Simulation summary

| Crystal | Space group | experiment | Functional | Calculated min. direct gap [eV] |
|---|---|---|---|---|
| wurtzite CdTe | P63mc | CdTe (P63mc): band gap = 1.47 eV (film, UV-Vis absorption) | LDA | 0.673 |